DFT results

We ran PBE0@PBE on zinc-blende ZnTe (-1.5% uniaxial strain along [110]) and found that its calculated band gap is 2.6 eV. In experiments on unstrained ZnTe (cubic, F-43m), the band gap is 2.26 eV (300 K).
When ordered Zn0.875Hg0.125S (space group P3m1) is calculated with PBEsol+D3, the calculated band gap is 1.4 eV.
When 4H-carborundum (space group P63mc) is calculated with SCAN, the calculated band gap is 2.6 eV. Measurements on SiC (P63mc) find a band gap of 3.23 eV (4H, 300 K).
When a sheet of ZrNCl (-2.4% biaxial strain in its plane) is calculated with LDA (VWN), the calculated band gap is 2.0 eV.
We ran r²SCAN+rVV10 on gallium sesquiselenide (Ga2Se3) (space group P6122) and found that its calculated band gap is 1.6 eV. In experiments on Ga2Se3 (phase not stated), the band gap is 1.9 eV.
When antifluorite dirubidium selenide (+1.6% biaxial strain in the (110) plane) is calculated with PBE0@PBE, the calculated band gap is 3.3 eV.
When Ti4ZnSnN2 (space group P-6m2) (+1% biaxial strain in the (0001) plane, other dimensions held) is calculated with LDA, the calculated band gap is 0.0 eV.
When MgZn2Te3 (space group Imm2) (+1% biaxial strain in the (001) plane) is calculated with GGA-PBE, the calculated band gap is 1.4 eV.
When CdI2-type hafnium(IV) selenide is calculated with HSE06@PBE, the calculated band gap is 1.0 eV. Measurements on it find a band gap of 1.1 eV.
We ran GGA-PBE on PbSi4CGe4 (space group Imm2) and found that its calculated band gap is 0.0 eV.
When MnFe2Ni9 (space group Cmmm) (at 6 GPa) is calculated with LDA, the calculated band gap is 0.0 eV.
When TlBiS2 (space group R-3m) is calculated with GW (G₀W₀@PBEsol), the calculated band gap is 0.8 eV. Experiment gives it a band gap of 0.4 eV.
When Ga7AlN2As6 (space group R3m) is calculated with GGA-PBE, the calculated band gap is 0.0 eV.
When In3GaP4 (space group Cm) is calculated with GGA-PBEsol, the calculated band gap is 0.4 eV. In the lab, In0.75Ga0.25P (P63mc) shows a band gap of 1.6 eV (nanostructure, 10 K, photoluminescence assigned to band-to-band emission).
We ran GGA-PBEsol on spinel LiV2O4 (-1.5% uniaxial strain along [001]) and found that its calculated band gap is 0.0 eV.
We ran PW91 on γ-trisilicon tetranitride and found that its calculated band gap is 3.3 eV. As measured, it has a band gap of 4.8 eV (c (cubic)).
We ran GW (G₀W₀@LDA) on zinc-blende cadmium(II) telluride (space group F-43m) (+1.2% biaxial strain in the (001) plane) and found that its calculated band gap is 1.1 eV. When unstrained CdTe (F-43m) is measured, the band gap is 1.44 eV (298 K).
We ran PBE+D3(BJ) on V2TaMoS8 (space group P-6m2) (+0.75% biaxial strain in the (0001) plane) and found that its calculated band gap is 0.0 eV.
When lithium tellurite (Li2TeO3) (space group C2/c) (-3.6% biaxial strain in the (001) plane) is calculated with PBE+D3(BJ), the calculated band gap is 3.2 eV.
When a two-dimensional crystal of gallium monotelluride (GaTe) (+1% biaxial strain in its plane) is calculated with PBE0@PBE, the calculated band gap is 2.7 eV.
When Sr2In2GaPb (space group P3m1) is calculated with GGA-PBE, the calculated band gap is 0.0 eV.
We ran r²SCAN+D3(BJ) on La3Mo2N3O4 (space group I-4m2) and found that its calculated band gap is 0.0 eV.
We ran GGA-PBE on GaIn2BN4 (space group Cm) (at 6 GPa) and found that its calculated band gap is 0.4 eV.
When W4S3Se5 (space group P3m1) (+2% biaxial strain in the (0001) plane) is calculated with LDA, the calculated band gap is 0.5 eV.